First-principles data

* Y2MnZrS6 (space group #146), (10-10) in-plane biaxial strain of +1.6%: PBEsol atomic volume 22.3 A^3/atom
* Mn6GaGe (space group #123): PBEsol net magnetic moment μ 0.25 μ_B/atom
* Cs2CdSi (space group #63): PBEsol (remark: doubtful: the gap is so narrow that the bands may be crossed or inverted) calculated smallest direct gap 0.124 eV
* CsNa2SbSe4 (space group #121), ε_[100] = -0.8%, uniaxial: PBEsol effective mass of electrons 0.72 m_0
* Ba2IrPtO6 (space group #164): MS-PBEl (remark: doubtful: it includes the strain energy of another functional's geometry) E_f -1.45 eV per atom
* Ti3S4Te2 (space group #164): LDA density of states within about 0.2 eV of the Fermi energy 0.403 states/eV per atom
* NaInHfF6 (space group #149): PET-OMat-S (machine-learned potential) K_0 20 GPa
* GeH3Cl (space group Cmc21), -1% biaxial strain in the (001) plane: rVV10 (remark: doubtful) harmonic average of the effective mass of holes over crystal directions 1.333 m_0
* CuS (space group C2/c): r²SCAN K_0 54 GPa
* RbMnSe2 (space group #119): PBEsol+SOC density of states within about 0.2 eV of the Fermi energy 0.458 states/eV per atom, maximum local spin moment 3.675 Bohr magnetons, maximum absolute local orbital moment 0.039 Bohr magnetons
* Bi2Sb2STe5 (space group R3m): PET-OMat-S+D3(BJ) (machine-learned potential) (remark: without LO-TO splitting) highest optical phonon frequency at Γ 198 cm^-1
* NaLiVF6 (space group #149): PET-OMat-S (machine-learned potential) atomic volume 11.9 A^3/atom
* CoPtNiSi3 (space group #25), uniaxial strain ∥ [100]: -3.6%, transverse dimensions constant: HSE06 calculated band gap 0.00 eV
* TiV2AlC2 (space group P63/mmc): HSE06 E_f -0.79 eV per atom
* Sn2Pb2SSe3 (space group #156), under 1.5 GPa pressure: evGW0@r²SCAN calculated band gap 0.97 eV
* Zn2HgS2Te (space group #44): vdW-DF (remark: doubtful: it includes the strain energy of another functional's geometry) E_f -0.47 eV per atom
* C2Cl3N (space group #36), under 3 GPa pressure: HSE06+D3 a 6.776 Å, b lattice parameter 6.707 Å, c-axis lattice parameter 9.500 Å, ρ 2.221 g/cm3, nearest-neighbor distance averaged over all atoms 1.504 Å, average distance from the Cl site to its first coordination shell 1.753 Å
* PbZn6S7 (space group #160), using the CdZn6S7 cell parameters: r²SCAN nearest-neighbor distance averaged over all atoms 2.337 Å, ⟨d⟩ from the Pb site to its 4 NNs 2.756 Å
* HfMo2CrN4 (space group #156): SCAN net magnetic moment μ 0.00 μ_B/atom
* Zr8V (space group I4/mmm): MACE-MPA-0 (machine-learned potential) E_f 0.11 eV per atom
* Sn2TiO4 (space group P42/mbc), +4.5% biaxial strain in the (001) plane, other dimensions held: HSE06 calculated smallest direct gap 2.295 eV; vs measured: Sn2TiO4 (P42/mbc): optical gap 1.5 eV (roughly, the onset of the photovoltage, at an unstated temperature, by surface photovoltage spectroscopy, on a powder)
* C6H8Al2O4 (space group #2), under 4.5 GPa pressure: rVV10 calculated band gap 2.53 eV
* CdSn2S3 (space group #139), ordered I4mm structure: r²SCAN+rVV10 a 4.051 Å, c-axis lattice parameter 16.98 Å, ρ 5.317 g/cm3, nearest-neighbor distance averaged over all atoms 2.662 Å
* Ba3EuTi4O10 (space group #139): rMS-RPBEl net magnetic moment μ 0.42 μ_B/atom
* Ga3AlSe3S (space group #156), (0001) in-plane biaxial strain of -0.75%: HSE06+D3 calculated band gap 2.02 eV
* CaWO3 (space group #14): HSE06 calculated band gap 0.00 eV
* CuGeF4 (space group #15), under 3 GPa pressure: AM05 net magnetic moment μ 0.17 μ_B/atom
* RbPH (space group #1), using the CsPH cell parameters: BEEF-vdW (remark: doubtful) harmonic average of the effective mass of holes over crystal directions 3.139 m_0
* Mn2SbBi (space group #166): PBEsol elastic constant C12 38.00 GPa, elastic constant C13 54.19 GPa, elastic constant C33 80.27 GPa, elastic constant C44 46.78 GPa, maximum local spin moment 3.775 Bohr magnetons, Poisson's ratio from the Hill-averaged bulk and shear moduli 0.319
* K2AuCuSe2 (space group C2/m): SG4 minimum optical phonon frequency ω_min at the Γ point (imaginary modes negative) 23.60 cm^-1
* MgCd2Zn2O5 (space group #119), (001) in-plane biaxial strain of -1.6%: r²SCAN optical transition energy (median) 6.355 eV, E(ε) − E(0) 1.853 meV/atom, average in-plane stress (tensile positive) -1.351 GPa
* metallic lead (space group #139): rVV10 atomic volume 32.4 A^3/atom; vs measured: Pb (Fm-3m): volume 30.33 Å³/atom (diffraction)